PaAl3 intermetallic [#221]
functional: r2SCAN
root mean square Fermi velocity: 4.75 10⁵ m/s
ωp,a: 5.94 eV
plasma frequency for light polarized along b: 5.94 eV
c-axis plasma frequency: 5.94 eV

Li4Be3V3O12Cl [#218]
functional: r2SCAN+U
heat of formation: -2.57 eV per atom

Li4WO5 (lithium tungsten oxide) [#2], ion: O, by: vacancy, directions: 1
functional: a search for hops corrected in HSE06 (with a learned potential, which alone relaxed some or all structures)
remark: here with no correction for the supercell's size
O vacancy migration barrier along the lowest-energy path (HSE06): 2.37 eV

AgMg8Ni15O24 (silver magnesium nickel oxide) [#8]
functional: r2SCAN+U
rigidity modulus: 90 GPa
Young's modulus E: 234 GPa

Zr4V4Ge3Si [Pmmn]
functional: r2SCAN
calculated density: 6.71 g/cm^3
E_hull (compound itself excluded from the hull): 1 meV/atom
atomization energy per atom: 5.58 eV per atom
D(EF): 0.43 per eV per atom

Al6GeTcSi16O42(O2)3 [P1], pH: 7
functional: a Pourbaix diagram (r2SCAN+rVV10, with tabulated energies of ions and oxides)
thermodynamic driving force for aqueous decomposition at pH 7 and a potential of 1.23 V: 0.15 eV per atom
dissolved plus gaseous atom fraction on an O- and H-free basis (pH = 7, E = 1.23 V): 58 %
volume of oxygen-bearing solid decomposition products relative to the original volume at 1.23 V and pH 7: 0.4

Cd8Te7Se [#216], Cu_i
functional: r2SCAN+rVV10
change in total magnetization of the cell upon insertion of one Cu atom: 0.00 μB

W3Si8N14 [#187]
functional: r2SCAN
volume per atom: 10.7 A^3/atom

Sr8O7(O2) [#123]
functional: r2SCAN
Wulff-averaged surface energy: 0.51 J/m^2
relative area of the most exposed facet family in the Wulff construction: 45 %
particle flatness (Wulff model): 1.74
particle elongation (Gibbs–Wulff construction): 1
degree of sphericity of the equilibrium crystal habit: 0.79
E_form (5 nm NP): -2.716 eV per atom

Ba2La3As3S2 [#139]
functional: r2SCAN+rVV10
rigidity modulus: 36 GPa
Young's modulus E: 89 GPa

Bi9AuNb4W4O36 [Pm], (010) surface, on: cation
functional: r2SCAN
remark: with the H2O split
adsorption energy of H2O at a cation site: -1.93 eV
adsorption energy difference (H2O minus NH3) at a metal or metalloid cation site: -0.21 eV

Sc2Mg3Pb3 [P63/mcm]
functional: r2SCAN
volume per atom: 25.1 A^3/atom

Ta49Si23 (tantalum silicide) [#89], neutral V_Ta, Ta-rich conditions
functional: r2SCAN
defect formation energy: -0.21 eV

W2Ir2C (tungsten iridium carbide) [#194]
functional: r2SCAN
net magnetic moment μ: 0.00 μ_B/atom

GeO2 [C2/c]
functional: HSE06
theoretical Eg: 5.40 eV
experiment: GeO2 (amorphous): optical gap 5.6 eV (absorption edge, fused glass)

Li16Ca8Si7O28(O2)2 (100) [#121]
functional: r2SCAN
surface formation energy: 2.41 J/m^2

Sr2MgTeO6 [C2/m]
functional: r2SCAN
net magnetic moment μ: 0.00 μ_B/atom

GaSi4C4N [#5]
functional: r2SCAN
calculated density: 3.87 g/cm^3
E_hull (compound itself excluded from the hull): 50 meV/atom
atomization energy per atom: 6.04 eV per atom

MgRhIr2O8 (magnesium rhodium iridium oxide) [#71]
functional: r2SCAN
calculated density: 8.36 g/cm^3
E_hull (compound itself excluded from the hull): 14 meV/atom
atomization energy per atom: 4.92 eV per atom
D(EF): 0.35 per eV per atom

ZnGeN2 [I-42d]
functional: HSE06
theoretical minimum direct energy gap: 3.02 eV
theoretical band-gap energy (incl. SOC): 3.02 eV
calculated density: 6.08 g/cm^3
E_hull (compound itself excluded from the hull): 9 meV/atom
experiment: ZnGeN2 (orthorhombic, Pna21): band gap 3.3 eV

kumtyubeite (Ca5Si2O8F2)
functional: r2SCAN
volume per atom: 14.1 A^3/atom

La2ReO5 (lanthanum rhenium oxide) [#87], (231)-oriented surface
functional: r2SCAN+rVV10
surface formation energy: 1.22 J/m^2

CdBeS2 (cadmium beryllium sulfide) [#122]
functional: r2SCAN+rVV10
net magnetic moment μ: 0.00 μ_B/atom

Na3AgSn2S6 (sodium silver tin sulfide) [#12]
functional: r2SCAN
clamped-ion permittivity ε∞ computed with the r2SCAN functional: 6.10